With DFT-PBEsol, we obtain for Mg in Im-3m a density of states within about 0.2 eV of the Fermi level of 0.427 states/eV per atom, an elastic constant C11 of 35.44 GPa, an elastic constant C12 of 37.10 GPa and an elastic constant C44 of 31.64 GPa. Calculations on NaGaSeTe in P4mm with DFT-PBEsol (remark: doubtful) yield a density of states within about 0.2 eV of the Fermi level of 0.389 states/eV per atom. Calculations on rock-salt HfN in Fm-3m with DFT-PBEsol yield a density of states within about 0.2 eV of the Fermi level of 0.298 states/eV per atom and a mean Fermi velocity of 11.06 10⁵ m/s. Calculations on SnSi3Ge4 in R3m ((0001) in-plane biaxial strain of -2.25%, no out-of-plane cell relaxation) with DFT (LDA) yield a density of states within about 0.2 eV of the Fermi level of 0.085 states/eV per atom, an energy relative to the unstrained cell of 13.15 meV/atom and a mean in-plane stress, positive in tension of -4.292 GPa. Calculations on 3R-niobium disulphide (applied [0001]–[11-20] shear of +0.75%) with vdW-DF-cx yield a density of states within about 0.2 eV of the Fermi level of 0.861 states/eV per atom and a mean Fermi velocity of 2.511 10⁵ m/s. Calculations on CaMn2Pb2 in I4/mmm with DFT-PBE (remark: not the ground state) yield a density of states within about 0.2 eV of the Fermi level of 0.817 states/eV per atom, a spin polarisation near the Fermi level of -37.56 % and a largest spin moment on one atom of 3.679 μB. Calculations on zinc metatitanate in Pm-3m (constrained to the CdTiO3 lattice) with DFT-PBEsol (remark: doubtful) yield a density of states within about 0.2 eV of the Fermi level of 0.114 states/eV per atom. Calculations on V2SSe2 in P-3m1 (pressure: 3 GPa) with PBE+D3(BJ) yield a density of states within about 0.2 eV of the Fermi level of 0.727 states/eV per atom and a largest spin moment on one atom of 0.000 μB. With DFT-PBEsol, we obtain for MnCoNi6 in P4/mmm a density of states within about 0.2 eV of the Fermi level of 1.200 states/eV per atom, a spin polarisation near the Fermi level of -63.59 % and a largest spin moment on one atom of 3.339 μB. With DFT-PBEsol, we obtain for yttrium(II) oxide in F-43m (+1% isotropic strain within the (110) plane) a density of states within about 0.2 eV of the Fermi level of 0.772 states/eV per atom, a mean Fermi velocity of 3.904 10⁵ m/s, an energy relative to the unstrained cell of 2.107 meV/atom and a mean in-plane stress, positive in tension of 1.985 GPa. Calculations on TiV2Si2C5 in R3m with vdW-DF2 yield a density of states within about 0.2 eV of the Fermi level of 0.530 states/eV per atom. With DFT (LDA), we obtain for Pb2FeCoO6 in Fm-3m (at 12 GPa) a density of states within about 0.2 eV of the Fermi level of 0.624 states/eV per atom, a spin polarisation near the Fermi level of -13.35 % and a largest spin moment on one atom of 2.232 μB. Calculations on Li2CuP in Fm-3m with DFT-PBEsol yield a density of states within about 0.2 eV of the Fermi level of 0.288 states/eV per atom and a mean Fermi velocity of 5.258 10⁵ m/s. In the lab, VN (Fm-3m) shows a shear modulus of 142 GPa (NaCl type) and a Young's modulus of 357 GPa (NaCl type). In the lab, VN (Fm-3m) shows a C11 of 533 GPa (film, line-focus acoustic microscopy). In the lab, VN (cubic, Fm-3m) shows a C12 of 142 GPa (epitaxial single-crystal film on MgO(001), 2.6 um thick, SAW velocity directional variation). Calculations on rock-salt vanadium mononitride with DFT-PBE yield a density of states within about 0.2 eV of the Fermi level of 0.848 states/eV per atom, a mean Fermi velocity of 4.275 10⁵ m/s, a shear modulus (Hill average) of 159.2 GPa, a Young's modulus (Hill average) of 408.5 GPa, an elastic constant C11 of 611.0 GPa and an elastic constant C12 of 165.6 GPa. With rSCAN, we obtain for IrWO5 in Amm2 (-0.8% biaxial strain in the (001) plane) a density of states within about 0.2 eV of the Fermi level of 0.229 states/eV per atom, an energy relative to the unstrained cell of 3.424 meV/atom and a mean in-plane stress, positive in tension of -5.044 GPa. With BLYP, we obtain for Mg2Cu3O5 in Imm2 a density of states within about 0.2 eV of the Fermi level of 0.776 states/eV per atom. With PBE+D3(BJ), we obtain for Au4Ge3 in R-3m a density of states within about 0.2 eV of the Fermi level of 0.327 states/eV per atom. With DFT-PBE, we obtain for YTiO3 in Pm-3m a density of states within about 0.2 eV of the Fermi level of 0.394 states/eV per atom. Calculations on Ni2AgSn in Fm-3m (ε_[111] = +1.5%, uniaxial) with DFT (LDA) yield a density of states within about 0.2 eV of the Fermi level of 0.543 states/eV per atom, a mean Fermi velocity of 6.326 10⁵ m/s, an energy relative to the unstrained cell of 1.943 meV/atom and a uniaxial stress, positive in tension of 2.892 GPa. With DFT-PBE, we obtain for TiMoCoAu in P4mm (-0.8% biaxial strain in the (001) plane) a density of states within about 0.2 eV of the Fermi level of 0.993 states/eV per atom, a mean Fermi velocity of 2.700 10⁵ m/s, an energy relative to the unstrained cell of 1.601 meV/atom and a mean in-plane stress, positive in tension of -1.945 GPa. With WC, we obtain for cubic elpasolite Rb2KVF6 a density of states within about 0.2 eV of the Fermi level of 0.755 states/eV per atom, a spin polarisation near the Fermi level of 100 % and a largest spin moment on one atom of 1.494 μB. Calculations on Nb2WMo in Cmm2 with DFT-PBE yield a density of states within about 0.2 eV of the Fermi level of 0.659 states/eV per atom and a mean Fermi velocity of 6.082 10⁵ m/s. With WC, we obtain for ScVSi2 in Pmc2_1 (ε_[001] = +1.5%, uniaxial) a density of states within about 0.2 eV of the Fermi level of 0.372 states/eV per atom. Calculations on WGeSi in Cm (+2% uniaxial strain along [010]) with DFT-PBEsol (remark: doubtful) yield a density of states within about 0.2 eV of the Fermi level of 0.143 states/eV per atom. With r2SCAN+rVV10, we obtain for LaTiO2S in P4/mmm a density of states within about 0.2 eV of the Fermi level of 0.370 states/eV per atom. With WC, we obtain for Cu in Fm-3m a density of states within about 0.2 eV of the Fermi level of 0.300 states/eV per atom and a mean Fermi velocity of 10.86 10⁵ m/s. With DFT-r2SCAN, we obtain for ZrVCN in P4/mmm (remark: doubtful) a density of states within about 0.2 eV of the Fermi level of 0.646 states/eV per atom and a mean Fermi velocity of 4.217 10⁵ m/s. With DFT-r2SCAN, we obtain for tetratantalum hafnium pentacarbide in Immm a density of states within about 0.2 eV of the Fermi level of 0.251 states/eV per atom. With DFT-PBE, we obtain for Mn6GaBi in P-6m2 a density of states within about 0.2 eV of the Fermi level of 0.904 states/eV per atom, a spin polarisation near the Fermi level of -3.02 % and a largest spin moment on one atom of 1.922 μB. Calculations on MgCuO2 in P-6m2 with DFT-PBE yield a density of states within about 0.2 eV of the Fermi level of 0.452 states/eV per atom and a mean Fermi velocity of 2.943 10⁵ m/s. Calculations on TiMoNi2Si4 in P2/m with DFT-PBE yield a density of states within about 0.2 eV of the Fermi level of 0.499 states/eV per atom. With DFT-PBE, we obtain for ZrRuBi in P-62m (pressure: 2 GPa) a density of states within about 0.2 eV of the Fermi level of 0.652 states/eV per atom.